[DFT-r2SCAN] MnIrGa (I-4m2): atomic volume = 16.9 Å3/atom
[DFT-r2SCAN] LaCuSn2 (No. 63): atomic volume = 24.5 Å3/atom
[r²SCAN+D4] ZnN4H8Cl2 (No. 12): atomic volume = 9.3 Å3/atom [experimental value: volume = 9.44 Å³/atom (diffraction)]
[DFT-PBEsol] LaZn3Ga (No. 107): atomic volume = 18.9 Å3/atom